According to HSEsol, orthorhombic Ag1 Br4 Cu2 K1 (I222) has a theoretical E$_{g}$ of 2.97 eV.
At the r²SCAN level, tetragonal Au1 Ni1 Ti2 (P4mm) (under biaxial strain of +2.4% in the (100) plane) shows a theoretical E$_{g}$ of 0.00 eV.
At the HSE06+D3 level, rhombohedral Se (R-3) (at 2 GPa) shows a theoretical E$_{g}$ of 2.02 eV. Experiment gives Se (rhombohedral (Se6 rings), R-3) at ambient pressure a band gap of 1.9 eV.
According to LC-ωPBE, defect stannite zinc selenogallate (I$\bar{4}$2m) has a theoretical E$_{g}$ of 6.59 eV. In the lab, it shows a band gap of 2.32 eV (defective stannite, single crystal, 298 K, optical absorption).
According to HSE06, CsRb3Cu2O4 (Amm2) has a theoretical E$_{g}$ of 1.87 eV.
At the vdW-DF3-opt2 level, hexagonal Ge1 Na1 Sb1 (P6$_{3}$mc) shows a theoretical E$_{g}$ of 0.00 eV.
According to HSE06, trigonal Nb1 S2 Se3 Sn3 (P3m1) has a theoretical E$_{g}$ of 0.00 eV.
According to r2SCAN0, Al3NPAs (Imm2) (+1% uniaxial strain along [010]) has a theoretical E$_{g}$ of 2.17 eV.
According to r²SCAN, monoclinic Ag1 K1 S2 Zn1 (P2/c) has a theoretical E$_{g}$ of 2.15 eV.
At the DSH level, KCd2InSe4 (I-42m) (+1% biaxial strain in the (001) plane) shows a theoretical E$_{g}$ of 1.89 eV.
According to PBEsol, trigonal Cd3 Mg3 Se1 Te5 (P3m1) has a theoretical E$_{g}$ of 1.20 eV.
At the HSE12s level, A15 Mo3Sn (Pm-3n) shows a theoretical E$_{g}$ of 0.00 eV.
According to AM05, trigonal Ba1 Cu2 P2 Zn1 (P$\bar{3}$m1) has a theoretical E$_{g}$ of 0.00 eV.
At the PBEsol level, rhombohedral Be1 S1 Se4 Zn4 (R3m) shows a theoretical E$_{g}$ of 1.62 eV.
According to HSE06, orthorhombic GaSe (gallium monoselenide) (Pnnm) has a theoretical E$_{g}$ of 1.95 eV. In the lab, GaSe (P-6m2) shows a band gap of 1.98 eV (modulated reflectance at room temperature).
At the r2SCAN0 level, orthorhombic Al3 O10 Sc1 Si2 (Pnn2) shows a theoretical E$_{g}$ of 7.91 eV.